| Formula | Symmetry | Case | lab value | Method | Result |
|---|---|---|---|---|---|
| BeMg3Te4 | #8 | -0.5% uniaxial strain along [010] | - | SCAN+rVV10 | computed E_g (direct) 2.760 eV |
| HfSi5C6 | #146 | - | - | PET-OMAD-S (machine-learned potential) | V/N 11 Å³ per atom |
| CaY2InO | #123 | - | - | HSE06 | lowest optical phonon frequency at Γ (imaginary shown as negative) 113.0 cm^-1 |
| TaSi2 | #70 | +6.75% shear strain between [100] and [001] | unstrained TaSi2 (P6422): band gap 0 eV (a metal, no gap) | r²SCAN | computed bandgap energy 0.0 eV |
| Ga2InAsS3 | #8 | - | - | r²SCAN | V/N 24 Å³ per atom |
| TiTa2Cr | #123 | - | - | HISS+SOC | computed bandgap energy 0.0 eV |
| Ga4SSe3Te2 | #160 | - | - | r2SCAN+D3(BJ) | lowest optical phonon frequency at Γ (imaginary shown as negative) -76.44 cm^-1 |
| TiTaSb | I4/mmm | - | - | r²SCAN | formation energy per atom -0.4 eV atom⁻¹ |